First-principles data

ScAgGaSn (Pmmm) by r2SCAN → electronic DOS in a window of about ±0.2 eV centered on the Fermi energy 0.343 states/eV per atom, average Fermi velocity 7.720 10⁵ m/s, direction-averaged Drude plasma frequency 5.680 eV, orientationally averaged ρλ figure of merit 13.45 10⁻¹⁶ Ω m²
wurtzite CdS by HSE06 → calculated bandgap 1.98 eV [lab value: band gap 2.44 eV (hexagonal (wurtzite), powder, UV-Vis diffuse reflectance)]
orthorhombic PtNiB2 (No. 31) by r2SCAN+rVV10 → V/N 9.6 Å³/atom
tetragonal HfZr4TiN6 (No. 99) by r2SCAN → electronic DOS in a window of about ±0.4 eV centered on the Fermi energy 0.346 states/eV per atom